First-principles data

Crystal	Symmetry	Case	Method	Result	experiment
AlInAs2	P-3m1	at 2 GPa	r²SCAN	density of states within about 0.2 eV of the Fermi level 0.441 states/eV per atom	-
ClNZr₂	P-6m2, hexagonal	-	r²SCAN	density of states within about 0.2 eV of the Fermi level 0.342 states/eV per atom; mean Fermi velocity 4.191 10⁵ m/s	-
Fe₃Ni₃Pt₂	Pmmm, orthorhombic	under biaxial strain of +1% in the (010) plane	PBE	density of states within about 0.2 eV of the Fermi level 0.684 states/eV per atom; spin polarisation near the Fermi level -44.56 %; largest spin moment on one atom 2.918 μB	-
tetrairon nitride (Fe₄N)	Pm-3m, cubic	-	PBE	density of states within about 0.2 eV of the Fermi level 1.055 states/eV per atom; spin polarisation near the Fermi level -42.94 %; largest spin moment on one atom 2.918 μB	ordered moment 2.98 μB (fcc, for Fe, 300 K, one of two Fe sublattices)
CoPtRuTi	Pmmm, orthorhombic	-	r²SCAN	density of states within about 0.2 eV of the Fermi level 0.863 states/eV per atom; mean Fermi velocity 3.701 10⁵ m/s	-
NZr₂	P4₂/mnm, tetragonal	-	PBEsol	density of states within about 0.2 eV of the Fermi level 0.509 states/eV per atom	-
β-brass (CuZn)	-	-	WC	density of states within about 0.2 eV of the Fermi level 0.244 states/eV per atom; mean Fermi velocity 13.56 10⁵ m/s; shear modulus (Hill average) 36.32 GPa; Young's modulus (Hill average) 100.0 GPa; elastic constant C11 143.2 GPa; elastic constant C12 131.8 GPa	shear modulus 36.9 GPa (298 K, Hill average of single-crystal elastic constants, ultrasonic), C11 129.1 GPa (bcc, single crystal, ordered), C12 109.7 GPa (experiment); CuZn (bcc): Young's modulus 98.067 GPa (polycrystal)
Al₅Co₂CuMnPt	Pm, monoclinic	-	PBEsol	density of states within about 0.2 eV of the Fermi level 0.534 states/eV per atom; spin polarisation near the Fermi level 1.40 %; largest spin moment on one atom 1.325 μB	-
Ag₃In₄	Amm2, orthorhombic	-	MS2	density of states within about 0.2 eV of the Fermi level 0.353 states/eV per atom	-
CNNbTi	R3m, rhombohedral	strained +2.25% in shear between [1-100] and [0001]	LDA	density of states within about 0.2 eV of the Fermi level 0.333 states/eV per atom; energy relative to the unstrained cell 3.629 meV/atom; shear stress 5.159 GPa	-
ZrV2N3	I4/mmm	-	r²SCAN	density of states within about 0.2 eV of the Fermi level 0.616 states/eV per atom	-
Ag₃Bi₂In₃	Pm, monoclinic	under biaxial strain of -2% in the (001) plane	r²SCAN	density of states within about 0.2 eV of the Fermi level 0.372 states/eV per atom; energy relative to the unstrained cell 1.546 meV/atom; mean in-plane stress, positive in tension -0.580 GPa	-